Formula & Symmetry & System & Functional & Remark & Result & measured \\
\hline
rock-salt NiO & - & Br$_{\mathrm{O}}$, 1 in 16 & HSE06 & not the ground state & calculated largest energy gap near the Fermi level 1.913 eV; total magnetization of the cell 31 μ_B; largest atomic spin magnetic moment 1.749 μ_B & undoped NiO (Fm-3m): band gap = 4.2 eV (probably optical gap) \\
CaTiGe$_2$O$_7$ & #5 & F$_{\mathrm{O}}$ (site 2 of 4), 1 in 21 & HSE06 & doubtful: the result may owe much to the strain of another method's geometry & calculated largest energy gap near the Fermi level 3.627 eV; calculated HOMO-LUMO gap 0.625 eV & - \\
InAl$_5$P$_6$ & #21 & - & LDA & - & calculated largest energy gap near the Fermi level 1.537 eV; calculated HOMO-LUMO gap 1.537 eV & - \\
ilmenite-type LiNbO$_3$ & - & Hg$_{\mathrm{Li}}$, 1 in 8 & LDA+U & - & calculated largest energy gap near the Fermi level 2.942 eV; calculated HOMO-LUMO gap 0.000 eV & undoped LiNbO3 (R3c): optical gap = 3.8 eV (single crystal, approximate, absorption edge at 330 nm) \\
CuI2O6 & P21/m & neutral O vacancy (site 3 of 4), 36-atom cell & DD-RSH-CAM & doubtful & calculated largest energy gap near the Fermi level 3.644 eV & - \\
YAsS & #62 & - & CAM-B3LYP & doubtful: the cell isn't fully relaxed & calculated largest energy gap near the Fermi level 1.492 eV; calculated HOMO-LUMO gap 1.492 eV & - \\
Ba$_2$IrO$_4$ & #123 & Cl$_{\mathrm{O}}$, 1 in 16 & HISS & not the ground state & calculated largest energy gap near the Fermi level 2.560 eV; calculated HOMO-LUMO gap 2.560 eV; total magnetization of the cell 11 μ_B; largest atomic spin magnetic moment 1.494 μ_B & Ba2IrO4 (I4/mmm): band gap = 0.11 eV (film, 295 K, optical absorption edge) \\
hexagonal WO3 & P6/mmm & - & PBEsol & - & calculated largest energy gap near the Fermi level 0.611 eV; calculated HOMO-LUMO gap 0.611 eV & WO3 (hexagonal, P6/mmm): band gap = 2.74 eV (nanostructure, UV-vis diffuse reflectance) \\